DFT results

[vdW-DF2] BaSrPBr [No. 160]: cell volume per atom = 37 Å3/atom
[GGA-PBEsol] Sr2Ge [No. 225], -1.5% uniaxial strain parallel to [111]: cell volume per atom = 36 Å3/atom [observed: unstrained Sr2Ge (Pnma): volume = 33.67 Å³/atom (diffraction)]
[GGA-PBEsol] MgZn2O3 [No. 44]: cell volume per atom = 12 Å3/atom
[r2SCAN meta-GGA] Mn2Ge [No. 194]: cell volume per atom = 14 Å3/atom
[vdW-DF-cx] MoN2 [No. 187], external pressure of 8 GPa: cell volume per atom = 9 Å3/atom
[rVV10] GaI2 [C2/m]: cell volume per atom = 41 Å3/atom [observed: GaI2 (R3c): volume = 39.97 Å³/atom (diffraction)]
[GGA-PBEsol] Ca3Sn2PbTe6 [No. 12], (001) in-plane biaxial strain of +0.5%: cell volume per atom = 32 Å3/atom
[SCAN+rVV10] Pd4Se [No. 114], (001) in-plane biaxial strain of -1%: cell volume per atom = 15 Å3/atom
[WC] Rb2PtS2 [No. 71]: cell volume per atom = 26 Å3/atom [observed: volume = 26.33 Å³/atom (diffraction)]
[HSE06 hybrid DFT] Ga6SbAs5 [No. 8]: cell volume per atom = 24 Å3/atom
[PET-OMat-S (machine-learned potential)] L12 CrPt3 [No. 221], (001) in-plane biaxial strain of +0.75%: cell volume per atom = 15 Å3/atom [observed: unstrained CrPt3 (Pm-3m): volume = 14.52 Å³/atom (diffraction)]
[PBE0] Pt2Cl5F3 [No. 8]: cell volume per atom = 20 Å3/atom
[GGA-PBEsol] ordered Cd0.5Zn0.5S0.5Se0.5 [No. 160]: cell volume per atom = 24 Å3/atom
[HSE06 hybrid DFT] HgAl4As4Se [No. 160]: cell volume per atom = 24 Å3/atom
[GGA-PBEsol] ordered Cd0.5Zn0.5GeSb0.5P1.5 [No. 1], external pressure of 8 GPa: cell volume per atom = 21 Å3/atom
[HSE12s] Re3SnGe2 [P6/mmm]: cell volume per atom = 18 Å3/atom
[HSE06 hybrid DFT] ordered Mg0.4Zn0.6O [No. 160]: cell volume per atom = 12 Å3/atom
[DFT-LDA] PdSbAs [No. 31]: cell volume per atom = 20 Å3/atom
[GGA-PBEsol] ordered Ta2.5Nb0.5CN2 [No. 38]: cell volume per atom = 11 Å3/atom
[optB86b-vdW] WN [No. 194]: cell volume per atom = 10 Å3/atom [observed: WN (P-6m2): volume = 10.23 Å³/atom (diffraction)]
[GGA-PBEsol] In2AlAs3 [P-3m1]: cell volume per atom = 21 Å3/atom
[GGA-PBEsol] SrBi2ZrO6 [No. 146], external pressure of 4 GPa: cell volume per atom = 15 Å3/atom
[GGA-PBEsol] PbSiO3 [No. 221], (001) in-plane biaxial strain of -1.5%: cell volume per atom = 10 Å3/atom [observed: unstrained PbSiO3 (P2/c): volume = 14.79 Å³/atom (diffraction)]
[r2SCAN meta-GGA] Pt3In2Te2 [R-3m]: cell volume per atom = 22 Å3/atom